compound & symmetry & case & theory & remark & result & measured \\
\hline
EuPbSeTe & No. 160 & - & SevenNet-0 (machine-learned potential) & - & formation energy per atom -1.18 eV/atom & - \\
wurtzite mercury telluride & - & started as wurtzite & B3LYP & - & theoretical bandgap energy 0.50 eV & HgTe (F-43m): band gap 0 eV (a semimetal, at an unstated temperature) \\
cubic cesium hexafluoroaluminate & No. 225 & - & GGA-PBEsol & - & lowest zone-centre optic mode frequency (negative when imaginary) -46.48 cm-1; mean high-frequency relative permittivity 2.333; directionally averaged long-wavelength refractive index 1.527; birefringence Δn (n$_e$ − n$_o$) 0.000 & - \\
TaW$_2$ & No. 69 & +2.4% biaxial strain in the (001) plane, other dimensions held & EAM (force field) & - & E$_{strained}$ − E$_{unstrained}$ 33.89 meV/atom; half-trace of the in-plane stress tensor (compression negative) 12.91 GPa & - \\
CsCl-type IrGa & - & - & LDA & doubtful: it includes the strain energy of another functional's geometry & formation energy per atom -0.39 eV/atom & formation enthalpy -86.6 kJ/mol (298 K, direct synthesis calorimetry) \\
IrNi$_3$Ge$_2$Si$_2$ & No. 6 & +3% biaxial strain in the (001) plane & RPBE & - & density of states within about 0.2 eV of the Fermi energy 0.317 states/eV per atom & - \\
GdNi$_8$As$_2$P$_3$ & No. 59 & - & PBE+U & - & formation energy per atom -0.54 eV/atom & - \\
Hf$_4$CN$_2$ & No. 139 & - & LDA & doubtful: it includes the strain energy of another functional's geometry & formation energy per atom -1.71 eV/atom & - \\